Cu2AgAl3 [P4/mmm]
functional: HSE12
theoretical energy gap: 0.00 eV

ordered KSrAs0.5P0.5 [P-4m2]
functional: TASK
theoretical energy gap: 2.64 eV

ordered GaP0.2As0.4Sb0.4 [Imm2]
functional: r²SCANh
theoretical energy gap: 1.09 eV

zircon-type ScVO4 [I4_1/amd]
functional: DD-RSH-CAM
theoretical energy gap: 5.37 eV
expt.: optical gap = 3.49 eV (77 K, lowest band of the luminescence excitation spectrum)

2H-MoTe2 [P63/mmc], +3.6% shear strain between [11-20] and [0001]
functional: rVV10
theoretical energy gap: 0.68 eV
expt.: unstrained MoTe2 (2H, P63/mmc): band gap = 0.88 eV (300 K, infrared measurement at ambient conditions)

Sn3Si2 [Imm2]
functional: r2SCAN meta-GGA
theoretical energy gap: 0.00 eV

VTe2 [R3m], on the lattice of TaTe2
functional: r²SCAN+rVV10
theoretical energy gap: 0.00 eV

PdPt5Ag2 [Immm], uniaxial [001] strain of +1.6%, laterally clamped
functional: HISS
theoretical energy gap: 0.00 eV

CdIrF6 [R-3]
functional: SCAN+rVV10
theoretical energy gap: 0.00 eV

Mo4ZnC2P [P-6m2]
functional: r2SCAN meta-GGA
theoretical energy gap: 0.00 eV

Cd2MnI5Cl [Cm], -3% strain applied along the [100] axis
functional: DSH
theoretical energy gap: 3.76 eV

Ba5SrSSe3Te2 [Cm]
functional: GW (G0W0 from HSE06)
theoretical energy gap: 2.94 eV